Simulation summary

GW (G₀W₀@PBE) gives SiGe (Pmma) a computed energy gap of 0.86 eV. In experiments on Si0.5Ge0.5 (alloy, amorphous), the optical gap is 1.45 eV (film, hydrogenated a-Si,Ge:H, about 50 at.% Ge, glow discharge, Tauc plot).

PBEsol+D3(BJ) gives Ga2AlAs3 (Imm2) (-0.8% uniaxial strain along [010]) a computed energy gap of 1.07 eV.

r2SCAN meta-GGA predicts that NaCl-type BaSe (at 0.5 GPa) has a computed energy gap of 2.30 eV. As measured, BaSe (Fm-3m) at ambient pressure has a band gap of 3.6 eV.

BLYP predicts that monoclinic AuCu$_{5}$Sn$_{6}$ (C2/m, No. 12) (ε$_{biax}$ = -1.5% in the (010) plane) has a computed energy gap of 0.00 eV.

PBEsol+D3(BJ) gives orthorhombic B$_{2}$NP (Cmm2, No. 35) (at 2 GPa) a computed energy gap of 0.26 eV.

DFT (PBE) gives hexagonal PTa (P-6m2, No. 187) (same cell size and shape as MoP) a computed energy gap of 0.00 eV. In experiments on unstrained PTa (I41md), the band gap is 0 eV (metallic, no gap).

DFT (PBE) predicts that hexagonal CLi$_{6}$Se (P-6m2, No. 187) (at 3 GPa) has a computed energy gap of 0.00 eV.

r²SCAN+rVV10 gives orthorhombic MoReSe$_{8}$W$_{2}$ (Pmm2, No. 25) a computed energy gap of 0.00 eV.